PBE+U predicts that As1 Eu1 Pt3 (P4/nmm, tetragonal) has a volume of 19.6 Å³ per atom.
PBEsol gives LaYTa2O8 (C2) (-0.8% biaxial strain in the (100) plane) a longest distance from Ta to its first shell of neighbours of 1.958 Å and a strain normal to the (100) plane of 0.619 %.
rev-vdW-DF2 predicts that S3 Se5 Sn4 (Cm, monoclinic) (-4.5% (010) biaxial strain, out-of-plane dimension fixed) has a mean distance to the nearest neighbour of 2.608 Å, a shortest distance from S to its first shell of neighbours of 2.555 Å and a longest distance from S to its first shell of neighbours of 2.627 Å.
revPBE predicts that Ag2 B3 (P6₃/mmc, hexagonal) (remark: doubtful) has a density of states within about 0.2 eV of the Fermi level of 0.345 states/eV per atom.
r2SCAN predicts that Mg1 S6 Se2 Zn7 (P3m1, trigonal) (biaxially strained by -3% in the (0001) plane) has a theoretical band gap of 2.08 eV.
PBEsol gives a freestanding sheet of Mo1 S4 W1 (under an in-plane biaxial strain of -0.75%) an electron affinity of 4.00 eV.
LDA gives a freestanding sheet of Se8 Sn1 Ta3 (using the Ti₃SnSe₈ cell parameters) a density of states within about 0.2 eV of the Fermi level of 0.481 states/eV per atom.
PBEsol predicts that a sheet of AlS has an ionization potential of 6.21 eV.
HSE06@PBE gives a freestanding sheet of Ge2 S3 Se5 Sn2 (under an in-plane biaxial strain of -1.2%) (remark: doubtful: the step to a band edge, which was taken from another method's bands, may not hold here) an electron affinity of 5.39 eV.
PBEsol gives HfZrO₄ (HZO) (P2₁, monoclinic) (biaxially strained by -1.5% in the (010) plane) a lattice constant a of 4.950 Å, a lattice constant b of 5.099 Å, a lattice constant c of 5.153 Å, a density of 8.520 g/cm³, a mean distance to the nearest neighbour of 2.049 Å and a shortest distance from Zr to its first shell of neighbours of 2.023 Å.
PET-OMAD-S (machine-learned potential) gives C1 Ge1 Sn2 (I2₁2₁2₁, orthorhombic) (biaxially strained by +2.4% in the (001) plane) a volume of 21.3 Å³ per atom.
PBEsol gives L12 CoNi₃ (Pm-3m, cubic) a lattice constant a of 3.463 Å, a density of 9.393 g/cm³ and a mean distance to the nearest neighbour of 2.449 Å.
r2SCAN gives RuIn3 (P42/mnm) (+2.4% biaxial strain in the (001) plane) a theoretical band gap of 0.30 eV.
PBEsol gives Mg3Hf2O7 (Cmc21) (+4.5% biaxial strain in the (001) plane) an energy relative to the unstrained cell of 33.90 meV/atom and a mean in-plane stress, positive in tension of 9.533 GPa.
PBEsol gives Nb1 O5 V1 (Cm, monoclinic) (-3.6% (001) biaxial strain, out-of-plane dimension fixed) a theoretical smallest direct gap of 1.934 eV.
PBE predicts that C5 Nb2 Ta2 W1 (R-3m, rhombohedral) (remark: doubtful: it includes the strain energy of another functional's geometry) has a formation energy of -0.49 eV per atom.
MACE-MPA-0 (machine-learned potential) gives Co1 Mo1 Ni1 (I4mm, tetragonal) an elastic constant C44 of 126.2 GPa, a Poisson's ratio (Hill average) of 0.335, a longitudinal speed of sound in a polycrystal of 5.392 km/s, a transverse speed of sound in a polycrystal of 2.685 km/s and an elastic Debye temperature of 386.4 K.
PBEsol predicts that HgF2 (Fm-3m) has a bulk modulus of 102 GPa. Measurements on HgF2 (Fm-3m) find a bulk modulus of 94.4 GPa (powder, high-pressure X-ray diffraction).
CHGNet 0.3.0 (machine-learned potential) gives CuAu-I-type MnPd (remark: not the ground state; doubtful: it relaxed to a cell whose proportions differ from the given one's by over 8%) a volume of 15.2 Å³ per atom. Experiment gives MnPd (P4/mmm) a volume of 14.84 Å³/atom (diffraction).
PBEsol gives Ag2 C2 Mg1 O6 (R-3, rhombohedral) (using the Na₂MgC₂O₆ cell parameters) a static dielectric constant of 8.6.
GFN1-xTB (tight binding) gives Ga3AlN4 (P-43m) (+0.8% biaxial strain in the (001) plane) (remark: without LO-TO splitting) a highest zone-center phonon frequency of 470 cm⁻¹.
r2SCAN gives wurtzite AlN (P63mc) (-3% uniaxial strain along [11-20]) a mean electron effective mass of 0.31 electron masses.
PBEsol predicts that cubic SrTiO3 (Pm-3m) (started as Pm-3m) has a formation energy of -3.28 eV per atom. In experiments on it, the formation enthalpy is -1671 kJ/mol (298 K, Kubaschewski's thermochemical tables).
r2SCAN predicts that Cd2 Mg3 S3 Se3 Zn1 (Cm, monoclinic) (uniaxial strain ε = -3% along [010]) has a theoretical smallest direct gap of 2.174 eV.
PBEsol gives a freestanding sheet of Bi1 In1 S3 a theoretical band gap of 1.68 eV.
Stillinger-Weber (force field) predicts that a freestanding sheet of Mo1 Se1 Te1 (under an in-plane biaxial strain of +4.8%) has an energy relative to the unstrained cell of 51.47 meV/atom and a mean in-plane stress, positive in tension of 4.528 N/m.
AM05 gives RhAl3 (R-3m) a formation energy of -0.40 eV per atom.
LDA gives Ag1 Mo1 (Cmmm, orthorhombic) (uniaxial strain ε = +2% along [001]) (remark: without LO-TO splitting) a highest zone-center phonon frequency of 213 cm⁻¹.
SevenNet-0 (machine-learned potential) gives Ba2 Cu1 Se3 (P-6, hexagonal) a lowest optical phonon at the zone centre (negative if imaginary) of 50.92 cm⁻¹.
MACE-MPA-0 (machine-learned potential) predicts that WMoO6 (P4cc) has a lowest optical phonon at the zone centre (negative if imaginary) of -89.33 cm⁻¹.
PET-OMat-S (machine-learned potential) predicts that ZrNbGeSi (R3m) has a volume of 18.8 Å³ per atom.
PBEsol gives Al5 As1 P4 (I-4, tetragonal) (biaxially strained by -1% in the (001) plane) a volume of 20.7 Å³ per atom.